Simulation summary

AM05 run on Li2RhPtGa4 (R-3m), (10-10) surface, 5.0 Å film finished: density of states within about 0.2 eV of the Fermi level = 0.425 states/eV per atom
DFT-PBE run on AlGaN2 (C222, #21), substitutional Ge on the Al site, under -0.5% of biaxial strain in the (110) plane ({100} on the underlying cubic axes), 1 in 8 finished: theoretical widest gap near the Fermi level = 2.410 eV, theoretical gap between filled and empty levels = 0.000 eV
DFT-PBEsol run on Si3C, (11-20) film, about 8 Å thick, with Ge for the outermost Si finished: density of states within about 0.2 eV of the Fermi level = 0.272 states/eV per atom
DFT-PBE run on TaHfSi (Amm2, #38) finished: lattice constant a = 4.470 Å, lattice constant b = 3.525 Å, lattice constant c = 13.38 Å
WC run on hexagonal Gd2O3 (P-3m1, #164), (0001)-oriented surface, 6.0 Å film finished: net magnetic moment = 2.80 μB/atom
DFT-PBEsol run on ZrHfCs4I7Br5 (P1, #1) finished: theoretical band gap = 1.81 eV
DFT-PBEsol run on AuSn2 (I4/mmm), (001) surface, 19.4 Å film finished: surface energy = 0.36 J/m2
DFT-PBEsol run on Mo2SSe2Te (P3m1), neutral Se vacancy (site 1 of 2), 24-atom cell finished: net spin moment of the cell = 0.042 μB, largest spin moment on one atom = 0.015 μB
PBE+D3(BJ) run on Al2SeS (P63mc, #186) finished: hole mass (harmonic mean over directions) = 0.508 m_e
PET-OMAD-S (machine-learned potential) run on LaH3 (Fm-3m), (110) surface, 9.8 Å film finished: surface energy = -0.33 J/m2
RPBE run on C15 ZrV2 (Fd-3m), neutral Zr vacancy, 24-atom cell, Zr-rich (remark: doubtful: it includes the strain energy of another functional's geometry) finished: formation energy = 3.27 eV
PBE+D3(BJ) run on rock-salt CaTe (Fm-3m), (110) surface, 6.7 Å film finished: electron affinity = 3.09 eV; vs expt.: CaTe (Fm-3m): electron affinity = 3.53 eV (temperature dependence of conductivity and thermionic emission)